First-principles data

Sn2O3 (space group R-3), under biaxial strain of +2.4% in the (0001) plane by r2SCAN+rVV10 => average of the two in-plane principal stresses (tension taken as positive) 4.487 GPa
Ag2HfCl6 (space group P-31m) by PET-OMAD-S+D3(BJ) (machine-learned potential) => Hill-averaged shear modulus G_H 6.81 GPa, E_Hill 18.55 GPa, elastic constant C11 42.63 GPa, elastic constant C12 25.32 GPa, elastic constant C13 10.42 GPa, elastic constant C33 31.40 GPa
KLiSe (space group P4/nmm) by PBE0@PBE => theoretical bandgap energy 4.3 eV
Ba3CaSe4 (space group Pm-3m) by TPSSh (remark: doubtful: it includes the strain energy of another functional's geometry) => energy relative to the composition-weighted average of BaSe and CaSe in their Fm-3m forms 71.35 meV atom⁻¹
LuRu3B (space group Pm-3m) by HISS+SOC => bulk modulus B 229 GPa
CsRbHCl (space group R3m), +1.6% biaxial strain in the (0001) plane, other dimensions held by GGA-PBEsol => lowest optical-branch frequency at the BZ center (negative for an imaginary mode) 47.74 cm⁻¹
AgCuZnSiTe4 (space group I-4) by r²SCAN => conduction-band effective mass 0.08 m₀
Li2GeMoN4 (space group I-4) by r²SCAN => V/N 12 Å³ per atom
SrTiV2O8 (space group P-3m1) by GGA-PBEsol => elastic constant C33 111.4 GPa, elastic constant C44 25.94 GPa, ν_H 0.327, polycrystalline longitudinal sound velocity 5.923 km s⁻¹, aggregate shear-wave velocity V_S 3.006 km s⁻¹, Debye temperature (elastic) 412.1 K
Ru2RhAl3 (space group P4/mmm) by GGA-PBEsol => E_f -0.8 eV atom⁻¹
In3PS3 (space group Cm) by AM05 => E_f -0.4 eV atom⁻¹
PbSe2 (space group I4/mcm), at 1 GPa by GFN1-xTB (tight binding) => V/N 23 Å³ per atom
Rb2BaPtO4 (space group I-4m2) by GGA-PBEsol => elastic constant C33 72.80 GPa, elastic constant C44 10.34 GPa, ν_H 0.333, polycrystalline longitudinal sound velocity 3.659 km s⁻¹, aggregate shear-wave velocity V_S 1.831 km s⁻¹, Debye temperature (elastic) 232.8 K
Nb3CrC4 (space group Pm-3m) by PET-OMat-S (machine-learned potential) (remark: without LO-TO splitting) => highest Γ-point phonon frequency 572 cm⁻¹
chalcopyrite CuGaSe2 (space group I-42d), -1.6% [100] uniaxial strain by GGA-PBEsol => strain energy 0.906 meV atom⁻¹, uniaxial stress (tension positive) -0.831 GPa
Pt5Au (space group P4/mmm) by GGA-PBEsol => V/N 15 Å³ per atom
MgCu2Al3 (space group P4/mmm) by TM => average DOS within approximately ±0.2 eV of the Fermi level 0.303 states/eV per atom
YMn2Ge2 (space group I4/mmm) by HSE => average DOS within approximately ±0.2 eV of the Fermi level 0.226 states/eV per atom, degree of spin polarisation around E_F -26.20 %, largest atomic spin magnetic moment 4.165 μB [measured: ordered moment = 2.23 μB (for Mn, 2 K, neutron powder diffraction)]
Hf3Sn (space group Pm-3n), in the Nb3Sn lattice by PET-OMat-S (machine-learned potential) (remark: without LO-TO splitting) => highest Γ-point phonon frequency 225 cm⁻¹
SrMg7O8 (space group P3m1) by GGA-PBEsol => Hill-averaged shear modulus G_H 37.30 GPa, E_Hill 100.2 GPa, elastic constant C11 159.8 GPa, elastic constant C12 92.39 GPa, elastic constant C13 83.42 GPa
HRhTe2 (space group Pmn21) by r²SCAN => theoretical bandgap energy 0.0 eV
LaGa3Al4 (space group P4/mmm) by PET-OMat-S (machine-learned potential) => lowest optical-branch frequency at the BZ center (negative for an imaginary mode) 52.88 cm⁻¹
GaAlB2N4 (space group Amm2), biaxially strained by +1.6% in the (001) plane, cell otherwise fixed by r²SCAN => strain energy 7.306 meV atom⁻¹, average of the two in-plane principal stresses (tension taken as positive) 9.153 GPa
Na2HgSnSSe3 (space group Cm) by r2SCANh => theoretical min. direct gap 1.690 eV
AgSnGaF6 (space group P3) by LDA => theoretical bandgap energy 3.3 eV
CdP2 (space group Pna21) by GGA-PBEsol => V/N 23 Å³ per atom [measured: volume = 23.07 Å³/atom (diffraction)]
Cs2AuCl (space group P4/mmm) by r²SCAN (remark: without LO-TO splitting) => highest Γ-point phonon frequency 113 cm⁻¹
RhPt (space group Pm-3m) by GGA-PBEsol => E_f 0.2 eV atom⁻¹
Ga5P2Sb3 (space group Imm2) by r²SCAN => V/N 25 Å³ per atom
K2PbSnSb2 (space group P3m1) by LDA => lowest optical-branch frequency at the BZ center (negative for an imaginary mode) 32.32 cm⁻¹
Ta3Ru4Cu (space group Pmmm) by LDA => theoretical bandgap energy 0.0 eV
RhAg2Ga (space group P4/mmm) by AM05 => V/N 15 Å³ per atom